Formula & Symmetry & System & Theory & Remark & Result & expt. \\
\hline
hafnium tantalum telluride Hf$_{2}$TaTe$_{6}$ & C2/m, monoclinic & - & rVV10 & - & bulk modulus 30 GPa & - \\
silver copper oxide AgCu$_{2}$O$_{4}$ & P$\bar{1}$, triclinic & P-1 order with 50% unlike pairs & MACE-MPA-0 (machine-learned potential) & doubtful: it relaxed to a cell whose proportions differ from the given one's by over 8% & average volume per atom 13.1 A^3/atom & - \\
strontium tin oxide SrSnO$_{3}$ & Imma, orthorhombic & +3.6% uniaxial strain along [010], other dimensions held & r2SCAN & - & calculated VBM–CBM gap 2.12 eV & unstrained SrSnO3 (Pnma): optical gap = 4.1 eV (roughly, an indirect gap, at an unstated temperature) \\
ordered Ge$_{0.5}$Sn$_{0.5}$S$_{0.5}$Te$_{0.5}$ & I$\bar{4}$m2, tetragonal & - & PBEsol & - & reflectivity at 589 nm 71.83 %; RI at 589 nm 3.586; extinction coefficient κ (λ = 589 nm) 5.466; RI at 193 nm 1.394; extinction coefficient κ (λ = 193 nm) 1.840 & - \\